| Crystal | Symmetry | Case | Theory | Remark | Result | measured |
|---|---|---|---|---|---|---|
| yttrium platinum borocarbide | I4/mmm | - | r2SCAN+SOC | - | formation energy per atom -0.71 eV per atom | - |
| Ba2LaTaO6 | P21/c | +4.5% shear strain between [001] and [010] | DFT (PBEsol) | doubtful | orientationally averaged effective hole mass (harmonic average) 1.931 m0 | - |
| SnGe₂Si₂ | Imm2 | +3% [100] uniaxial strain | r2SCAN meta-GGA | - | maximum distance from Si to its first-shell neighbors 2.588 Å; mean strain normal to the load axis -0.628 % | - |
| Mn3FeAl4 | P4/mmm | - | DFT-LDA | - | formation energy per atom -0.23 eV per atom | - |
| RuNi4Al5 | P4/mmm | - | r2SCAN meta-GGA | - | theoretical E_gap 0.00 eV | - |
| CuSi | P6₃/mmc | - | PBEsol+D3(BJ) | - | volume 16.1 Å3/atom | - |
| Ti3Ga2 | P4/mbm | - | HSE03 | - | density of states within about 0.2 eV of the Fermi energy 0.880 states/eV per atom; G_VRH 77.06 GPa; VRH Young's modulus 193.5 GPa; C11 238.6 GPa; C12 56.72 GPa; C13 113.1 GPa | - |
| Zn8SeTe7 | R3m | - | MACE-MPA-0 (machine-learned potential) | - | lowest zone-center optical phonon frequency (negative if imaginary) 20.22 cm^-1 | - |
| PbCuPt₂O₆ | Cmmm | - | r2SCAN meta-GGA | - | formation energy per atom -0.77 eV per atom | - |
| Zr₃As₄ | I4̄3d | -2.4% [001] uniaxial strain | HSE06 hybrid DFT | - | density of states within about 0.4 eV of the Fermi energy 0.143 states/eV per atom | - |
| YCuPbS₃ | P2₁/m | - | DFT (PBEsol) | doubtful: it relaxed to a cell whose proportions differ from the given one's by over 8% | volume 20.9 Å3/atom | - |
| hcp Al | P63/mmc | - | PET-OMat-S (machine-learned potential) | - | volume 16.5 Å3/atom | Al (Fm-3m): volume = 16.60 Å³/atom (diffraction) |
| huanzalaite (magnesium wolframate) | - | - | BLYP | doubtful | orientationally averaged effective hole mass (harmonic average) 3.760 m0 | - |
| NiVO4 | Imma | - | r2SCAN meta-GGA | - | magnetic moment 0.17 Bohr magnetons per atom | - |
| Pd₂AgCu₂In | P6̄m2 | fixed Ni₂AgCu₂In cell | r2SCAN meta-GGA | - | density of states within about 0.2 eV of the Fermi energy 0.307 states/eV per atom | - |
| UBi₂O₆ | P3̄m1 | +1% isotropic strain within the (0001) plane | PBEsol+SOC | - | volume 13.9 Å3/atom | - |
| Cu₂SnSe₂Te | Imm2 | fixed Cu₂SnS₂Te cell | HISS | - | theoretical lowest direct bandgap 1.157 eV | - |
| NbPtS₂Se₂ | Pm | P = 4 GPa | r2SCAN+D3(BJ) | doubtful | maximum distance from Pt to its first-shell neighbors 2.613 Å | - |
| In₃PAsSb | P3m1 | - | PET-OMat-S (machine-learned potential) | - | C44 18.55 GPa; Poisson's ratio (Voigt–Reuss–Hill average) 0.297; theoretical Vickers hardness (H_v, empirical model) 3.157 GPa; longitudinal sound speed in the polycrystalline material 3.752 km s⁻¹; transverse sound velocity v_t of the polycrystalline aggregate 2.016 km s⁻¹; Debye characteristic temperature from elastic data 213.8 K | - |
| KBa₂PtO₆ | P4/mmm | - | SevenNet-0 (machine-learned potential) | - | formation energy per atom -1.17 eV per atom | - |
| TaNbCN | Cm | - | DFT (PBEsol) | - | formation energy per atom -0.95 eV per atom | - |
| W₂FeB₂ | P4/mbm | +1% [001] uniaxial strain | DFT (PBEsol) | - | mean strain normal to the load axis -0.350 % | - |
| CoGe2 | P42/mnm | - | r2SCAN+SOC | - | density of states within about 0.2 eV of the Fermi energy 0.440 states/eV per atom | - |
| Ti₂SnPtS₈ | P2/m | +1% isotropic strain within the (001) plane | r2SCAN+D3(BJ) | - | length of lattice vector a 6.121 Å; lattice constant b 3.542 Å; unit cell dimension c 11.30 Å; theoretical density 4.516 g/cm³; average distance from each atom to its closest neighbor 2.441 Å; shortest Sn nearest-neighbour distance 2.521 Å | - |